1. Ruddlesden-Popper K3Zn2F7, +2.4% biaxial strain in the (100) plane: PBEsol volume 14.9 Å³ per atom [expt.: unstrained K3Zn2F7 (I4/mmm): volume = 14.60 Å³/atom (diffraction)]
2. V4NbB4 (I4/m), on the lattice of V4NbC4: r²SCAN+SOC density of states within about 0.2 eV of the Fermi level 0.432 states/eV per atom
3. BS (boron monosulfide) (Fmm2): HSE06+D3 volume 13.9 Å³ per atom
4. IrRhPt4Al4 (C2/m): MACE-MPA-0 (machine-learned potential) transverse speed of sound in a polycrystal 2.151 km/s, elastic Debye temperature 288.8 K
5. Ba2AuAs (Fm-3m): GAM volume 34.7 Å³ per atom
6. CaCu2 (Imma): OFR2 (remark: doubtful: it includes the strain energy of another functional's geometry) formation energy -0.09 eV per atom
7. MoSiB4 (Immm): HSE06 (remark: without LO-TO splitting) highest zone-center phonon frequency 954 cm⁻¹
8. Pd2Zn3 (R-3m): WC density of states within about 0.2 eV of the Fermi level 0.203 states/eV per atom
9. Sc2S3 (C2/m): PBEsol volume 20.5 Å³ per atom
10. Al2AsSb (P-4m2), -2.4% biaxial strain in the (001) plane: PBEsol volume 25.4 Å³ per atom
11. NbSe2 (niobium diselenide) (P63/mmc): PBEsol volume 23.7 Å³ per atom [expt.: volume = 21.44 Å³/atom (diffraction)]
12. HfWPt4 (Pmmm): PET-OMat-S (machine-learned potential) bulk modulus 239 GPa
13. Y3RuAu2 (P4/mmm): r2SCAN density of states within about 0.2 eV of the Fermi level 0.554 states/eV per atom, Drude plasma energy (mean over directions) 4.986 eV, Drude plasma energy (in the basal plane) 4.902 eV, Drude plasma energy (along c) 5.151 eV, resistivity times mean free path, ρλ (mean over directions) 12.89 10⁻¹⁶ Ω m², resistivity times mean free path, ρλ (in the basal plane) 13.19 10⁻¹⁶ Ω m²
14. TaRu2 (Cmmm): AM05 calculated band gap 0.00 eV
15. IrPtAl2 (Cmmm): r²SCAN+SOC volume 13.9 Å³ per atom
16. SrRhZn (Imma): optB86b-vdW formation energy -0.36 eV per atom